Simulation summary

TlI-type SnS ((001) biaxial strain, ε = +1%) was studied in DFT-HSE06, where its atomic volume equals 25 Å^3/atom. In experiments on unstrained SnS (Pnma), the volume is 24.54 Å³/atom (diffraction).
Within EAM (force field), CoPd in No. 221 is found to have an atomic volume of 13 Å^3/atom.
Co2AgAl in No. 123 was studied in DFT-PBEsol, where its atomic volume equals 13 Å^3/atom.
Within DFT-r2SCAN, LaNbO4 in I41/amd is found to have an atomic volume of 16 Å^3/atom. Experiment gives LaNbO4 (C2/c) a volume of 13.85 Å³/atom (diffraction).
Within rev-vdW-DF2, Ge6PbTe8 in R-3 is found to have an atomic volume of 31 Å^3/atom.
Within DFT-r2SCAN, TaNb3As4 in No. 8 is found to have an atomic volume of 18 Å^3/atom.
Within DFT-r2SCAN, RuIn3 in P42/mnm (+1% uniaxial strain along [100]) is found to have an atomic volume of 23 Å^3/atom.
VO2(R) was studied in DFT-r2SCAN, where its atomic volume equals 10 Å^3/atom. When VO2 (P42/mnm) is measured, the volume is 9.77 Å³/atom (diffraction).
C8H10N14O4 in No. 2 ((001) biaxial strain, ε = -2%) was studied in r2SCAN+D3(BJ), where its atomic volume equals 9 Å^3/atom. In the lab, unstrained C8H10N14O4 (P-1) shows a volume of 9.96 Å³/atom (150 K, diffraction).
Within TPSS, Tl3AsSe3 in R3m (+2.25% uniaxial strain along [1-100]) is found to have an atomic volume of 30 Å^3/atom. In experiments on unstrained Tl3AsSe3 (R3m), the volume is 28.50 Å³/atom (diffraction).
Within DFT-HSE06, CuSn4 in No. 152 is found to have an atomic volume of 24 Å^3/atom.
ReNiSn in No. 216 was studied in DFT-r2SCAN, where its atomic volume equals 17 Å^3/atom.
Na2SnI4 in No. 65 was studied in WC, where its atomic volume equals 37 Å^3/atom.
Within PET-OMAD-S (machine-learned potential), Pb5SnS3Te3 in No. 156 (+1.2% axial strain in the [0001] direction) is found to have an atomic volume of 29 Å^3/atom.
Cd5Zn2Se7 in R3m (+0.5% biaxial strain in the (0001) plane) was studied in DFT-HSE06, where its atomic volume equals 27 Å^3/atom.
CdHg2S2Se in No. 160 was studied in DFT-HSE06, where its atomic volume equals 27 Å^3/atom.
Within DFT-PBEsol, In4Co in No. 72 is found to have an atomic volume of 22 Å^3/atom.
Ni2In-type Mn2Sn in P63/mmc (no spin) was studied in DFT-r2SCAN, where its atomic volume equals 14 Å^3/atom. In the lab, Mn2Sn (P63/mmc) shows a volume of 15.48 Å³/atom (diffraction).
Within EAM (force field), Fe2Pd2Ni3 in C2/m is found to have an atomic volume of 12 Å^3/atom.
Within DFT-PBEsol, BaAuSn in No. 62 is found to have an atomic volume of 28 Å^3/atom.
Within PET-OMat-S (machine-learned potential), LaNiRuSn2 in No. 129 is found to have an atomic volume of 21 Å^3/atom.
Within DFT-r2SCAN, Ti5Pb in No. 65 ((001) biaxial strain, ε = +0.5%) is found to have an atomic volume of 18 Å^3/atom.
Zr2AuNiCu2In2 in No. 115 was studied in DFT-PBEsol, where its atomic volume equals 17 Å^3/atom.
CdIn2GeBi4 in No. 121 was studied in DFT-r2SCAN, where its atomic volume equals 37 Å^3/atom.